Computed values

CsGaTe3 (P21/c) | r²SCAN+rVV10 | −ΔE<sub>rxn</sub> for O<sub>2</sub> uptake: 5.61 eV per molecule | gravimetric O<sub>2</sub> uptake in the first step: 4.1 %
LiAgCoF<sub>6</sub> (Pc) | r²SCAN | energy relative to competing phases: 28 meV per atom
double perovskite Sr<sub>2</sub>CrSbO<sub>6</sub> (I4/m) | PBEsol+DMFT at 600 K, paramagnetic | largest instantaneous local magnetic moment along one axis from DMFT: 3.07 μB | largest long-time local moment (z component, paramagnetic DMFT): 2.9 μB | paramagnetic DFT+DMFT gap: 2.2 eV
KGaH<sub>2</sub> (Cmcm) | r²SCAN | cell volume per atom: 18.0 Å^3/atom
PdSeCl (P-1) | r²SCAN+rVV10 | enthalpy of formation: -0.52 eV per atom
BaHo<sub>2</sub>NiO<sub>5</sub> (Immm) | HSE (remark: 4f levels left out) | calculated band gap E<sub>g</sub>: 3.62 eV
wurtzite BeO | r²SCAN's harmonic phonons | ΔE<sub>g</sub>(ZPR) at fixed lattice constants with r²SCAN phonons: -762 meV | ΔE<sub>g</sub>(300 K) at fixed lattice parameters with r2SCAN phonons: -810 meV
Li<sub>3</sub>OF (R3c) | r²SCAN | magnetic moment per atom: 0.00 μ_B/atom
Rb<sub>3</sub>NbS<sub>4</sub> (I-43m) | r²SCAN+rVV10 | calculated band gap E<sub>g</sub>: 2.59 eV
HoO(OH) (Pmn2<sub>1</sub>) | r²SCAN | mass density: 7.24 g/cm³ | energy relative to competing phases: 41 meV per atom
RbIO<sub>4</sub> (I4<sub>1</sub>/a) | GGA-PBE | enthalpy of formation: -0.68 eV per atom
BSe (R-3m) | r²SCAN | B<sub>0</sub>: 38 GPa
Bi<sub>2</sub>CuO<sub>4</sub> (Pnnm) | r²SCAN | enthalpy of formation: -1.10 eV per atom
KTlAl<sub>2</sub>O<sub>4</sub> (R3) | r²SCAN | mass density: 5.11 g/cm³ | energy relative to competing phases: 3 meV per atom | cohesive energy E<sub>c</sub>: 5.25 eV per atom
NaZr<sub>2</sub>VF<sub>11</sub> (C2/m) | r²SCAN | cell volume per atom: 14.4 Å^3/atom
KSr<sub>2</sub>YSe<sub>4</sub> (Cmmm) | DD-r²SCANH with spin-orbit coupling | calculated band gap E<sub>g</sub>: 3.43 eV
Rb2Pt3Pb4 (Fmmm), no spin | r²SCAN+rVV10 | mass density: 10.99 g/cm³ | cohesive energy E<sub>c</sub>: 3.83 eV per atom | DOS at E<sub>F</sub>: 0.45 per eV per atom
zinc-blende HgO, non-spin-polarized | GGA-PBE | calculated band gap E<sub>g</sub>: 0.00 eV [measured: HgO (Pnma): band gap = 1.9 eV (powder)]
Na<sub>3</sub>Li<sub>2</sub>AlSi<sub>2</sub>O<sub>8</sub> (Cmce) | r²SCAN | enthalpy of formation: -2.69 eV per atom
Sm<sub>2</sub>MnVO<sub>6</sub> (P2<sub>1</sub>/c) | r²SCAN+U (remark: 4f moments left out) | magnetic moment per atom: 0.00 μ_B/atom
ordered Mg<sub>0.75</sub>Cd<sub>0.25</sub>S (Pmn2<sub>1</sub>), compare: mixture | RPBE | volume calculated with the RPBE functional: 24.59 Å^3/atom | energy of formation E<sub>f</sub> at the RPBE level: -1.207 eV per atom
MgV<sub>4</sub>O<sub>6</sub> (C2/m) | r²SCAN+rVV10 | cell volume per atom: 9.9 Å^3/atom
Si<sub>6</sub>C<sub>8</sub>N<sub>3</sub>F<sub>15</sub> (P3), gap: own, wavelength: 589, thickness: 500 | r²SCAN+rVV10 with independent particles and r²SCAN+rVV10's gap, at long wavelengths | long-wavelength refractive index (IPA): 3.65 | static birefringence Δn (IPA): 2.823
YOF (Imma) | r²SCAN | enthalpy of formation: -3.98 eV per atom [measured: YOF (R-3m): formation enthalpy = -1235 kJ/mol (powder, 298 K, oxide melt drop solution calorimetry)]